alpha-quartz GeO2 / HSE06@PBE / calculated max. energy gap near E_F 5.296 eV / calculated occupied-unoccupied gap 5.296 eV; vs lab value: band gap = 6.6 eV (hexagonal, quartz type)
Li3SbS3 (R-3) / DFT (PBEsol) / calculated max. energy gap near E_F 2.008 eV / calculated occupied-unoccupied gap 2.008 eV
Zn2CdMg3O6 (P3m1), neutral O-site vacancy (next to 1 Mg and 3 Zn), 36-site supercell / HSE06@PBE / calculated max. energy gap near E_F 1.423 eV / calculated occupied-unoccupied gap 1.423 eV
ZrHfBa2O6 (P4/mmm), Cd replacing Ba, 1/8 substitution / HSE06@PBE / calculated max. energy gap near E_F 3.941 eV / calculated occupied-unoccupied gap 3.941 eV
SiGe (P3m1), +1.5% biaxial strain in the (0001) plane ({111} of the parent cubic lattice) / DFT-LDA / calculated max. energy gap near E_F 0.448 eV / calculated occupied-unoccupied gap 0.448 eV; vs lab value: Si0.5Ge0.5 (alloy, amorphous): optical gap = 1.45 eV (film, hydrogenated a-Si,Ge:H, about 50 at.% Ge, glow discharge, Tauc plot)
GeSi2N4 (Pm) / PW91 / calculated max. energy gap near E_F 3.479 eV / calculated occupied-unoccupied gap 3.479 eV
Al2Ga3InP6 (P3m1), Si replacing Ga (site 2 of 3), 11.1% Si substitution / DFT (r2SCAN) / calculated max. energy gap near E_F 0.899 eV / calculated occupied-unoccupied gap 0.000 eV
ZrHfS4 (P-3m1), P replacing S (next to 3 Hf), (0001)-oriented, in-plane biaxial strain of +1.5%, 1 of 16 sites doped / DFT (PBE) / calculated max. energy gap near E_F 0.329 eV / calculated occupied-unoccupied gap 0.000 eV
alpha-BeCl2 (Ibam), Te substituting for Cl, 5% Te / rev-vdW-DF2 / calculated max. energy gap near E_F 3.845 eV / calculated occupied-unoccupied gap 0.823 eV
Al2InScO6 (R3) / HSE06+D3(BJ) / calculated max. energy gap near E_F 5.053 eV / calculated occupied-unoccupied gap 5.053 eV
spinel Al2CdSe4, neutral Cd self-interstitial, 28-site supercell / DFT-LDA / calculated max. energy gap near E_F 0.432 eV / calculated occupied-unoccupied gap 0.000 eV; vs lab value: undoped Al2CdSe4 (I-4): band gap = 3.08 eV (13 K, optical energy gap)
Al2BiScO6 (R3), Sn replacing Bi, 1/4 substitution / PBEsol0 (remark: doubtful) / calculated max. energy gap near E_F 2.045 eV
rock-salt AgCl / DFT (PBEsol) / calculated max. energy gap near E_F 0.723 eV / calculated occupied-unoccupied gap 0.723 eV; vs lab value: band gap = 3.2 eV (indirect)
SnGeO4 (Cmmm), neutral O vacancy (next to 2 Ge and 1 Sn), 24-atom cell / LAK / calculated max. energy gap near E_F 2.264 eV / calculated occupied-unoccupied gap 2.264 eV
theta-Al2O3 (C2/m), neutral H in an interstitial position, 30-site supercell / PBE0@PBE (remark: doubtful) / calculated max. energy gap near E_F 3.480 eV; vs lab value: undoped Al2O3 (θ, C2/m): band gap = 7.4 eV
Na3K2Br5 (I4/mmm) / DFT (PBEsol) / calculated max. energy gap near E_F 3.993 eV / calculated occupied-unoccupied gap 3.993 eV
ZnSiO3 (Imm2) / DFT-LDA / calculated max. energy gap near E_F 2.597 eV / calculated occupied-unoccupied gap 2.597 eV
InScN2 (R-3m), +1.2% biaxial strain in the (0001) plane ({111} of the parent cubic lattice) / DFT-LDA / calculated max. energy gap near E_F 1.863 eV / calculated occupied-unoccupied gap 1.863 eV
GeSi5N8 (Pm) / hybrid DFT (HSE06) / calculated max. energy gap near E_F 5.481 eV / calculated occupied-unoccupied gap 5.481 eV
ZrSi5N8 (I-4), neutral N self-interstitial, 28-site supercell / DFT (r2SCAN) / calculated max. energy gap near E_F 1.692 eV / calculated occupied-unoccupied gap 0.762 eV
SnZrS3Se (P3m1), neutral S-site vacancy (site 3 of 3), 24-site supercell / HSE06@PBE / calculated max. energy gap near E_F 1.286 eV / calculated occupied-unoccupied gap 1.286 eV
AlN (F-43m) / HSE06@PBE / calculated max. energy gap near E_F 4.621 eV / calculated occupied-unoccupied gap 4.621 eV; vs lab value: band gap = 5.34 eV (zinc blende, indirect)
Zn3CdMg2O6 (Cm), neutral Cd-on-Mg antisite defect (site 1 of 2), 24-site supercell / HSE06@PBE / calculated max. energy gap near E_F 2.203 eV / calculated occupied-unoccupied gap 2.203 eV
zircon-type BTaO4 / HSE06@PBE / calculated max. energy gap near E_F 5.601 eV / calculated occupied-unoccupied gap 5.601 eV